First-principles data

compound & symmetry & case & theory & remark & result & experiment \\
\hline
hcp copper & - & +2.25% biaxial strain parallel to (10$\bar{1}$0) & DFT (PBEsol) & - & density of states N(E) averaged over approximately E$_F$ ± 0.2 eV 0.328 states/eV per atom; avg. Fermi velocity v$_F$ 9.730 10⁵ m/s; energy difference ΔE with respect to the unstrained lattice 7.716 meV/atom; average in-plane normal stress (+ tensile, − compressive) 4.848 GPa & - \\
Nb$_2$HfN$_3$ & P$\bar{3}$m1, No. 164 & - & DFT (LDA) & - & density of states N(E) averaged over approximately E$_F$ ± 0.2 eV 0.423 states/eV per atom & - \\
Ni$_8$CN & Fm$\bar{3}$m, No. 225 & - & DFT (LDA) & - & density of states N(E) averaged over approximately E$_F$ ± 0.2 eV 1.636 states/eV per atom; spin polarization around the Fermi energy -37.17 %; maximum local spin moment 0.621 Bohr magnetons & - \\
In$_4$AuPdSb$_4$ & C222, No. 21 & - & DFT (PBE) & - & density of states N(E) averaged over approximately E$_F$ ± 0.2 eV 0.458 states/eV per atom & - \\
AgW & Cmmm, No. 65 & - & DFT (PBEsol) & - & density of states N(E) averaged over approximately E$_F$ ± 0.2 eV 0.664 states/eV per atom; avg. Fermi velocity v$_F$ 5.820 10⁵ m/s & - \\
Re$_2$Se$_3$Te & P3m1, No. 156 & with the lattice vectors of W$_2$Se$_3$Te & DFT (PBE) & - & density of states N(E) averaged over approximately E$_F$ ± 0.2 eV 0.784 states/eV per atom; spin polarization around the Fermi energy 19.04 %; maximum local spin moment 0.391 Bohr magnetons & - \\
CoPd5Ge2Si & Pm & - & DFT (PBE) & - & density of states N(E) averaged over approximately E$_F$ ± 0.2 eV 0.529 states/eV per atom; spin polarization around the Fermi energy -56.94 %; maximum local spin moment 1.111 Bohr magnetons & - \\
TiZrSi$_4$ & Amm2, No. 38 & - & DFT (LDA) & - & density of states N(E) averaged over approximately E$_F$ ± 0.2 eV 0.233 states/eV per atom & - \\
VBiTe$_4$ & P2/m, No. 10 & -3.6% biaxial strain parallel to (001) & DFT (PBE) & - & density of states N(E) averaged over approximately E$_F$ ± 0.2 eV 0.523 states/eV per atom; spin polarization around the Fermi energy 31.82 %; maximum local spin moment 1.065 Bohr magnetons & - \\
RuZrSi & P$\bar{6}$2m, No. 189 & under an applied pressure of 12 GPa & DFT (PBEsol) & doubtful & density of states N(E) averaged over approximately E$_F$ ± 0.2 eV 0.426 states/eV per atom & - \\
PbZn & P$\bar{6}$m2, No. 187 & - & PBE+D3(BJ)+SOC & - & density of states N(E) averaged over approximately E$_F$ ± 0.2 eV 0.398 states/eV per atom & - \\
Pt$_2$GeSi & Pmc2$_1$, No. 26 & -2% biaxial strain parallel to (001) & DFT (PBEsol) & - & density of states N(E) averaged over approximately E$_F$ ± 0.2 eV 0.240 states/eV per atom; energy difference ΔE with respect to the unstrained lattice 10.23 meV/atom; average in-plane normal stress (+ tensile, − compressive) -5.183 GPa & - \\
FeCo & Pm$\bar{3}$m, No. 221 & uniaxial strain ε = +2% along [111] & rSCAN & - & density of states N(E) averaged over approximately E$_F$ ± 0.2 eV 0.372 states/eV per atom; avg. Fermi velocity v$_F$ 5.601 10⁵ m/s; spin polarization around the Fermi energy -25.98 %; maximum local spin moment 3.049 Bohr magnetons; energy difference ΔE with respect to the unstrained lattice 4.544 meV/atom; stress along the uniaxial loading direction (positive for tension) 6.586 GPa & unstrained FeCo (Pm-3m): ordered moment 2.9 μB (for Fe) \\
B$_2$NP & R$\bar{3}$m, No. 166 & - & DFT (PBEsol) & - & density of states N(E) averaged over approximately E$_F$ ± 0.2 eV 0.248 states/eV per atom; avg. Fermi velocity v$_F$ 10.07 10⁵ m/s & - \\
PbPd$_2$V & Fm$\bar{3}$m, No. 225 & - & revPBE & not the ground state & density of states N(E) averaged over approximately E$_F$ ± 0.2 eV 1.030 states/eV per atom; avg. Fermi velocity v$_F$ 2.907 10⁵ m/s; spin polarization around the Fermi energy 56.39 %; maximum local spin moment 2.488 Bohr magnetons & - \\
Co$_3$Ir & P$\bar{6}$m2, No. 187 & +2% biaxial strain parallel to (0001) & revTPSS & - & density of states N(E) averaged over approximately E$_F$ ± 0.2 eV 1.136 states/eV per atom; avg. Fermi velocity v$_F$ 2.753 10⁵ m/s; spin polarization around the Fermi energy -20.04 %; maximum local spin moment 1.743 Bohr magnetons & - \\
NbHf$_2$ZrN$_4$ & Cmmm, No. 65 & uniaxial strain ε = +2.4% along [010] & DFT (PBEsol) & - & density of states N(E) averaged over approximately E$_F$ ± 0.2 eV 0.367 states/eV per atom; energy difference ΔE with respect to the unstrained lattice 10.79 meV/atom; stress along the uniaxial loading direction (positive for tension) 12.77 GPa & - \\
wolfram & - & - & DFT (PBE) & - & density of states N(E) averaged over approximately E$_F$ ± 0.2 eV 0.459 states/eV per atom; avg. Fermi velocity v$_F$ 8.077 10⁵ m/s; polycrystalline shear modulus in the Voigt-Reuss-Hill approximation 152.1 GPa; E$_{VRH}$ 391.3 GPa; elastic stiffness constant C$_{11}$ 523.8 GPa; elastic stiffness constant C$_{12}$ 196.8 GPa & shear modulus 160.6 GPa (293 K), Young's modulus 411 GPa (bcc), C11 523.3 GPa (single crystal, 300 K, adiabatic), C12 198 GPa (bcc, single crystal, 298 K) \\
HAsSe$_3$ & R$\bar{3}$, No. 148 & with the lattice vectors of HAsS$_3$ & PBE+D3 & - & density of states N(E) averaged over approximately E$_F$ ± 0.2 eV 0.441 states/eV per atom & - \\
W$_6$Ti & Fmmm, No. 69 & - & DFT (PBE) & - & density of states N(E) averaged over approximately E$_F$ ± 0.2 eV 0.620 states/eV per atom & - \\
zirconium(III) nitride & P6$_3$/mmc, No. 194 & uniaxial strain ε = +0.75% along [11$\bar{2}$0] & DFT (PBEsol) & - & density of states N(E) averaged over approximately E$_F$ ± 0.2 eV 0.256 states/eV per atom & - \\
NiFe & Pm$\bar{3}$m, No. 221 & with the lattice vectors of FePd & DFT (PBE) & - & density of states N(E) averaged over approximately E$_F$ ± 0.2 eV 1.840 states/eV per atom; avg. Fermi velocity v$_F$ 2.385 10⁵ m/s; spin polarization around the Fermi energy -79.91 %; maximum local spin moment 3.059 Bohr magnetons & unstrained NiFe (alloy, Fm-3m): ordered moment 2.6 μB (for Fe, neutron diffuse scattering) \\
TaVSe5 & I4mm & - & DFT (LDA) & - & density of states N(E) averaged over approximately E$_F$ ± 0.2 eV 0.675 states/eV per atom & - \\
β-elemental tin & - & uniaxial strain ε = -0.8% along [110] & DFT (PBEsol) & - & density of states N(E) averaged over approximately E$_F$ ± 0.2 eV 0.467 states/eV per atom; avg. Fermi velocity v$_F$ 13.02 10⁵ m/s; energy difference ΔE with respect to the unstrained lattice 0.416 meV/atom; stress along the uniaxial loading direction (positive for tension) -0.626 GPa & - \\
MoWCSi & Pmm2, No. 25 & +0.5% biaxial strain parallel to (100) & DFT (PBE) & - & density of states N(E) averaged over approximately E$_F$ ± 0.2 eV 0.487 states/eV per atom; avg. Fermi velocity v$_F$ 3.726 10⁵ m/s; energy difference ΔE with respect to the unstrained lattice 0.375 meV/atom; average in-plane normal stress (+ tensile, − compressive) 1.357 GPa & - \\
TiTaSiGe & Pmmm & - & DFT (r2SCAN) & - & density of states N(E) averaged over approximately E$_F$ ± 0.2 eV 0.431 states/eV per atom & - \\
hcp Fe & P63/mmc & - & WC & - & density of states N(E) averaged over approximately E$_F$ ± 0.2 eV 1.184 states/eV per atom; avg. Fermi velocity v$_F$ 3.791 10⁵ m/s & - \\
CoFeCrSi & F$\bar{4}$3m, No. 216 & under an applied pressure of 5 GPa & DFT (LDA) & - & density of states N(E) averaged over approximately E$_F$ ± 0.2 eV 0.993 states/eV per atom; avg. Fermi velocity v$_F$ 1.600 10⁵ m/s; spin polarization around the Fermi energy -35.80 %; maximum local spin moment 1.643 Bohr magnetons & - \\
Sn$_4$Ge$_3$ & C2/m, No. 12 & - & DFT (r2SCAN) & doubtful & density of states N(E) averaged over approximately E$_F$ ± 0.2 eV 0.441 states/eV per atom & - \\
rhombohedral elemental bismuth & R$\bar{3}$m, No. 166 & uniaxial strain ε = -3% along [1$\bar{1}$00] & AM05 & doubtful & density of states N(E) averaged over approximately E$_F$ ± 0.2 eV 0.105 states/eV per atom & - \\
AuPd & R$\bar{3}$m, No. 166 & - & DFT (r2SCAN) & doubtful: the average over energy may be far from the value at the Fermi level itself, and can even change the other way & density of states N(E) averaged over approximately E$_F$ ± 0.2 eV 0.590 states/eV per atom & - \\
orthorhombic tungsten monophosphide & - & under an applied pressure of 6 GPa & DFT (PBEsol) & - & density of states N(E) averaged over approximately E$_F$ ± 0.2 eV 0.404 states/eV per atom & - \\